- CaCdHg6S8 [P-42m]: PBEsol volume 25.5 Å3/atom
- Sn2CGe [Cm]: PBEsol volume 21.4 Å3/atom
- NbSi2 [Fm-3m]: MACE-MPA-0 (machine-learned potential) volume 18.7 Å3/atom; vs lab value: NbSi2 (P6222): volume = 14.60 Å³/atom (diffraction)
- WMoO6 [P4mm]: PBE volume 14.4 Å3/atom
- Ba2ZrSnO6 [Fm-3m]: PBEsol volume 14.3 Å3/atom
- NiCu8Sb3 [I-4m2], uniaxially strained by +0.5% along [001]: PBEsol volume 14.0 Å3/atom
- Mo2STe3 [P3m1], +2% equibiaxial strain in (0001): rev-vdW-DF2 volume 23.9 Å3/atom
- Al2CO [R3m]: SevenNet-l3i5+D3(BJ) (machine-learned potential) volume 11.5 Å3/atom
- HfWO5 [Pm], +2% biaxial strain in the (001) plane: PBEsol volume 14.0 Å3/atom
- Ti3NbN4 [R-3m], +4.5% equibiaxial strain in (0001): GFN1-xTB (tight binding) volume 8.9 Å3/atom
- MgS [F-43m]: PBEsol volume 22.5 Å3/atom; vs lab value: MgS (Fm-3m): volume = 17.61 Å³/atom (diffraction)
- NiSi2 [P4/mmm]: PET-OMat-S (machine-learned potential) volume 13.1 Å3/atom; vs lab value: NiSi2 (Fm-3m): volume = 13.17 Å³/atom (diffraction)
- Ga2SiO5 [Pnma], -1% biaxial strain in the (010) plane: PBE volume 11.6 Å3/atom
- CoNi3SiGe3 [Pm]: r²SCAN volume 12.8 Å3/atom
- PbCd5Se6 [P3m1], +1.2% biaxial strain in the (0001) plane: PET-OMAD-S (machine-learned potential) volume 30.0 Å3/atom
- Mg2InAl3O8 [Cm]: PET-OMAD-S+D3(BJ) (machine-learned potential) volume 10.3 Å3/atom